Relaxed structures from a DFT study of InSb (F-43m) with Si on 3.12% of the In sites (4.5×10²⁰ cm⁻³); periodic array of neutral dopants, at the undoped r2SCAN+rVV10 lattice

They can include metastable forms, forms that only their symmetry keeps from distorting, and reference structures, such as a clean host or a free molecule. Many lattices were held, and may come from another functional.

A doped cell (31 In, 32 Sb and 1 Si atoms), relaxed in r2SCAN on the undoped crystal's lattice:
64
Lattice="13.0415 0 0 0 13.0415 0 0 0 13.0415" pbc="T T T"
In 9.808 3.231 0.018
In 3.236 9.805 0.02
Si 0 13.04 -0.001
Sb 1.533 1.529 1.529
Sb 11.512 11.506 1.528
Sb 8.144 1.63 1.631
Sb 4.874 4.87 1.622
Sb 11.41 4.897 1.63
Sb 1.633 8.139 1.632
Sb 8.17 8.167 1.622
Sb 4.901 11.408 1.631
In 9.809 0.016 3.232
In 13.023 3.232 3.233
In 0.021 9.804 3.233
In 3.237 13.021 3.233
In 6.515 3.262 3.263
In 3.266 6.51 3.264
In 9.779 6.527 3.262
In 6.53 9.776 3.264
Sb 4.874 1.622 4.871
Sb 11.41 1.63 4.896
Sb 1.624 4.869 4.87
Sb 8.153 4.889 4.889
Sb 4.892 8.149 4.891
Sb 11.419 8.167 4.871
Sb 1.633 11.408 4.896
Sb 8.172 11.416 4.87
In 6.523 -0.001 6.519
In 3.265 3.261 6.511
In 9.779 3.261 6.527
In 0.001 6.519 6.519
In 6.523 6.519 6.52
In 3.264 9.778 6.527
In 9.779 9.775 6.512
In 0.001 13.04 6.519
Sb 1.633 1.63 8.142
Sb 4.892 4.889 8.149
Sb 11.411 11.407 8.142
Sb 8.171 1.621 8.168
Sb 11.42 4.87 8.168
Sb 8.152 8.149 8.151
Sb 1.624 8.168 8.168
Sb 4.874 11.418 8.167
In 3.237 0.017 9.805
In 0.02 3.233 9.805
In 6.53 3.262 9.775
In 3.265 6.527 9.776
In 9.779 6.51 9.776
In 6.513 9.776 9.777
In 13.024 9.805 9.806
In 9.809 13.021 9.805
Sb 4.9 1.631 11.408
Sb 1.634 4.897 11.407
Sb 8.171 4.87 11.417
Sb 11.41 8.141 11.409
Sb 4.872 8.168 11.418
Sb 8.144 11.408 11.408
Sb 11.512 1.529 11.509
Sb 1.534 11.509 11.509
In 3.236 3.234 13.021
In 0.002 6.518 13.039
In 6.521 6.519 13.04
In 9.807 9.804 13.021
In 6.522 13.04 13.04
